{"formula": "manganese cobalt germanide MnCoGe", "sg": "P63/mmc", "case": "-2.25% [11-20] uniaxial strain, lateral dimensions fixed", "xc": "SOGGA", "N(E) within ~0.2 eV of EF [states/eV per atom]": 0.804, "spin polarization around the Fermi energy [%]": -13.64, "largest atomic spin magnetic moment [μB]": 2.401, "lab value": "MnCoGe (hexagonal Ni2In-type, P63/mmc): ordered moment 2.4 μB (for Mn, NMR)"}
{"formula": "V5Ru3", "sg": "P4/mmm", "case": "+2.25% biaxial strain in the (001) plane, other dimensions held", "xc": "vdW-DF3-opt2", "computed band gap Eg [eV]": 0.0}
{"formula": "Al4Pb intermetallic", "sg": "P-3m1", "xc": "r2SCAN", "remark": "without LO-TO splitting", "highest phonon wavenumber at q = 0 (without LO–TO splitting) [cm^-1]": 327}
{"formula": "sodium indium bismuth iodide Na2InBiI6", "sg": "R3", "xc": "LDA", "remark": "doubtful", "electron effective mass [m_0]": 0.59}
{"formula": "Ti3TaNb2GeSi2", "sg": "Amm2", "xc": "PBEsol", "cell volume per atom [Å^3/atom]": 16}
{"formula": "cadmium zinc selenide Cd5Zn2Se7", "sg": "R3m", "case": "biaxially strained by +1.5% in the (0001) plane", "xc": "PBEsol", "directionally averaged hole effective mass (harmonic mean) [m_0]": 0.260, "strain energy [meV per atom]": 2.943, "mean biaxial stress (tension positive) [GPa]": 1.316}
{"formula": "CsPbBr3", "sg": "P4/mbm", "case": "-3% uniaxial strain along [001]", "xc": "HSE06", "cell parameter a [angstrom]": 8.346, "c [angstrom]": 5.853, "crystallographic density Dx [g cm⁻³]": 4.723, "nearest-neighbor distance averaged over all atoms [angstrom]": 3.125, "distance from cesium to the closest atom in its first coordination shell [angstrom]": 3.741, "maximum first-shell bond length around cesium [angstrom]": 4.173, "lab value": "unstrained CsPbBr3 (orthorhombic, Pnma): density 4.86 g/cm³"}
{"formula": "Ti2Co4CuRh", "sg": "P4/mmm", "case": "at 5 GPa", "xc": "PBEsol", "magnetization M [μB per atom]": 0.1}
{"formula": "Mg2ZrPbO6", "sg": "R3", "xc": "r2SCAN", "compression modulus [GPa]": 149}
{"formula": "lead bismuth tantalum oxide Pb2BiTaO6", "sg": "C2/m", "xc": "SCAN", "directionally averaged hole effective mass (harmonic mean) [m_0]": 0.470}
{"formula": "face-centered cubic Rn", "case": "face-centered cubic starting structure", "xc": "r2SCAN+D3(BJ)", "compression modulus [GPa]": 3}
{"formula": "C8H6N2O2Se4", "sg": "P-1", "xc": "r2SCAN+D3(BJ)", "remark": "doubtful", "electron effective mass [m_0]": 0.68}
{"formula": "N5OV6", "sg": "I4/mmm", "case": "using the Nb6ON5 cell parameters", "xc": "SCAN", "N(E) within ~0.4 eV of EF [states/eV per atom]": 0.632, "spin polarization around the Fermi energy [%]": 7.96, "largest atomic spin magnetic moment [μB]": 1.533}
{"formula": "kesterite-type CdCu2Se4Sn", "xc": "optB86b-vdW", "computed band gap Eg [eV]": 0.0, "lab value": "CdCu2Se4Sn (tetragonal, I-42m): band gap 0.96 eV"}
{"formula": "iron telluride Fe2Te", "sg": "C2/m", "xc": "PET-OMat-S (machine-learned potential)", "remark": "without LO-TO splitting", "highest phonon wavenumber at q = 0 (without LO–TO splitting) [cm^-1]": 273}
{"formula": "AlCN2Ti2", "sg": "I4mm", "case": "under 8 GPa pressure", "xc": "r2SCAN", "crystallographic density Dx [g cm⁻³]": 4.932, "nearest-neighbor distance averaged over all atoms [angstrom]": 2.067, "mean Al-site bond distance (CN = 6) [angstrom]": 2.074}
{"formula": "Sr2CaAl7 intermetallic", "sg": "P-4m2", "xc": "LDA", "remark": "doubtful", "N(E) within ~0.2 eV of EF [states/eV per atom]": 0.374}
{"formula": "gallium selenide GaSe", "sg": "Fm-3m", "xc": "PBEsol", "compression modulus [GPa]": 71, "lab value": "GaSe (P-6m2): bulk modulus 34 GPa (give or take 2, by compression)"}
{"formula": "Ba2NiCu3Si2", "sg": "P3m1", "xc": "SG4", "cell volume per atom [Å^3/atom]": 20}
{"formula": "Sc5In3 intermetallic", "sg": "Cmmm", "xc": "r2SCAN", "remark": "doubtful: it relaxed to a cell whose proportions differ from the given one's by over 8%", "lowest zone-centre optic mode frequency (negative when imaginary) [cm^-1]": 34.73}
{"formula": "Y2CoPd3 intermetallic", "sg": "R-3m", "xc": "MACE-MPA-0 (machine-learned potential)", "single-crystal elastic constant C44 [GPa]": 36.19, "ν_VRH": 0.326, "polycrystalline P-wave velocity [km s⁻¹]": 4.487, "vt (polycrystal) [km s⁻¹]": 2.281, "Debye temperature from elastic constants [K]": 287.6}
{"formula": "IrNi3Cu4 intermetallic", "sg": "I4/mmm", "case": "under 15 GPa pressure", "xc": "r2SCAN", "N(E) within ~0.2 eV of EF [states/eV per atom]": 1.015, "spin polarization around the Fermi energy [%]": -63.68, "largest atomic spin magnetic moment [μB]": 0.566}
{"formula": "magnesium gallium nitride Mg2GaN", "sg": "R-3m", "xc": "HSE06", "compression modulus [GPa]": 66}
{"formula": "GeSi5", "sg": "P2/c", "xc": "GFN1-xTB (tight binding)", "electron effective mass [m_0]": 0.32}